{"compound": "HfTa2N4", "space_group": "Cmcm", "system": "neutral nitrogen vacancy defect (Vac_N), N-rich", "method": "r2SCAN meta-GGA", "E_f [eV]": 2.11}
{"compound": "CuGePSe", "space_group": "R3m", "system": "(0001) surface", "method": "r2SCAN meta-GGA", "E_surf [J m⁻²]": 0.59}
{"compound": "Al4GeTe4", "space_group": "I-4", "method": "r²SCAN+rVV10", "bulk modulus B0 [GPa]": 41}
{"compound": "MnCo2", "space_group": "P-3m1", "system": "(01-12) facet", "method": "r2SCAN meta-GGA", "E_surf [J m⁻²]": 2.18}
{"compound": "Cu2MnSiSe4", "space_group": "Pmn21", "method": "HSE06 hybrid DFT", "calculated direct gap Eg^dir [eV]": 2.14}
{"compound": "CaRh6Si4", "space_group": "P-6m2", "method": "r²SCAN, with faces that a learned potential relaxed and DFT didn't", "nanoparticle formation energy ΔEf at a size of 5 nm, using slab models relaxed only with a machine-learned interatomic potential [eV per atom]": -0.703}
{"compound": "LaAgTe2", "space_group": "P21/c", "system": "no spin", "method": "r²SCAN+rVV10", "theoretical density [g/cm^3]": 7.01, "cohesive energy (E_coh) [eV per atom]": 4.33}
{"compound": "TaFeSi2", "space_group": "Pbam", "system": "interstitial N", "method": "r2SCAN meta-GGA", "binding energy of a single interstitial N atom [eV]": 0.70, "change in cell volume induced by one extra nitrogen atom [Å^3]": 4.0, "total magnetic moment of the cell with one extra N atom relative to the pristine cell [μ_B]": 0.00}
{"compound": "Cu16NbP15N32", "space_group": "I-4", "method": "r²SCANh", "cell volume per atom [Å3/atom]": 9.7}
{"compound": "HgC2S2O6F6", "space_group": "R-3", "system": "(0001) facet", "method": "r²SCAN+rVV10", "E_vac − E_CBM (semilocal DFT) [eV]": 3.72, "VBM depth below vacuum (semi-local functional) [eV]": 7.70}
{"compound": "HfNi5", "space_group": "F-43m", "method": "r2SCAN meta-GGA", "bulk modulus B0 [GPa]": 205}
{"compound": "Lu2CoAl3", "space_group": "P63/mmc", "system": "(21-30) surface", "method": "r2SCAN meta-GGA", "E_surf [J m⁻²]": 1.59}
{"compound": "Na3InO3", "space_group": "P21/c", "method": "r2SCAN meta-GGA", "bulk modulus B0 [GPa]": 53}
{"compound": "ordered BeGeAs0.5P1.5", "space_group": "C2", "system": "(101) facet", "method": "r2SCAN meta-GGA", "E_surf [J m⁻²]": 1.13}
{"compound": "Ba2GeO4", "space_group": "I4/mmm", "method": "r²SCAN+U", "theoretical density [g/cm^3]": 6.57, "energy relative to competing phases [meV/atom]": 153, "measured": "Ba2GeO4 (orthorhombic, Pnma): density = 5.71 g/cm³"}
{"compound": "AgNbO3", "space_group": "Cmcm", "method": "HSE06 hybrid DFT", "net magnetic moment μ [Bohr magnetons per atom]": 0.00}
{"compound": "La2C2Se", "space_group": "C2/c", "method": "r2SCAN meta-GGA", "modulus of rigidity [GPa]": 32, "modulus of elasticity in tension [GPa]": 84}
{"compound": "lutetium sulfide", "space_group": "Fddd", "system": "no spin", "method": "r2SCAN meta-GGA", "heat of formation [eV per atom]": -2.33}
{"compound": "Sc2Rh5ZnB2", "space_group": "P4/mbm", "method": "r2SCAN meta-GGA", "crystal elongation from the Wulff construction": 1, "degree of flatness of the equilibrium particle shape": 1.01, "area fraction of the dominant facet family in the Wulff shape [%]": 33, "area-averaged γ of the equilibrium crystal shape (ECS) [J m⁻²]": 2.18, "formation energy at a particle size of 5 nm [eV per atom]": -0.665, "sphericity Ψ of the equilibrium particle shape": 0.97}
{"compound": "Zr8In", "space_group": "I4/mmm", "method": "r²SCAN+rVV10", "bulk modulus B0 [GPa]": 96}
{"compound": "potassium iodide", "space_group": "Fm-3m", "method": "r2SCAN meta-GGA", "cell volume per atom [Å3/atom]": 44.6, "measured": "volume = 43.78 Å³/atom (diffraction)"}
{"compound": "BiSnO2Cl", "space_group": "I4mm", "method": "r²SCAN+rVV10", "theoretical density [g/cm^3]": 7.05, "energy relative to competing phases [meV/atom]": 45, "cohesive energy (E_coh) [eV per atom]": 4.07}
{"compound": "La2Rh3Ga", "space_group": "R-3m", "method": "r2SCAN meta-GGA", "theoretical density [g/cm^3]": 9.53, "energy relative to competing phases [meV/atom]": -22, "cohesive energy (E_coh) [eV per atom]": 5.37, "total density of states (TDOS) at EF [per eV per atom]": 0.38}
{"compound": "CaMgTi2O6", "space_group": "P42/nmc", "method": "HSE06 hybrid DFT", "calculated direct gap Eg^dir [eV]": 3.90}
{"compound": "Cu5O2(AsO4)2", "space_group": "P-1", "system": "(001) surface", "method": "r²SCAN+U", "E_surf [J m⁻²]": 0.73}
{"compound": "Sc5GeS5", "space_group": "C2/m", "method": "r²SCAN, quasi-harmonic to first order", "r2SCAN-calculated average linear thermal expansivity at T = 300 K [10⁻⁶/K]": 11.4, "r2SCAN average linear TEC in the range 300–1000 K [10⁻⁶/K]": 12.4, "r2SCAN-calculated mean Grüneisen constant at 300 K": 1.47, "thermal pressure coefficient αK_T at 300 K calculated with r²SCAN [MPa/K]": 2.77}
{"compound": "Ca3Mn2O7", "space_group": "Cmc21", "method": "r2SCAN meta-GGA", "area fraction of the dominant facet family in the Wulff shape [%]": 39, "area-averaged γ of the equilibrium crystal shape (ECS) [J m⁻²]": 1.16}
{"compound": "Sr4CdO5", "space_group": "I4/m", "method": "HSE06 hybrid DFT", "calculated Eg [eV]": 3.68}
{"compound": "Ba2SbH", "space_group": "P4/nmm", "method": "G0W0@r²SCAN", "calculated G0W0 band gap [eV]": 1.50}
{"compound": "Pd7Ge", "space_group": "Fm-3m", "system": "(111) surface", "method": "RPBE", "H adsorption energy (RPBE) [eV]": -0.44}
{"compound": "PdInSb", "space_group": "F-43m", "system": "(100) facet", "method": "r2SCAN meta-GGA", "E_surf [J m⁻²]": 0.68}
{"compound": "monocalcium aluminate", "space_group": "Fd-3m", "method": "r²SCAN+rVV10", "cell volume per atom [Å3/atom]": 10.7, "measured": "CaAl2O4 (P21/c): volume = 12.76 Å³/atom (diffraction)"}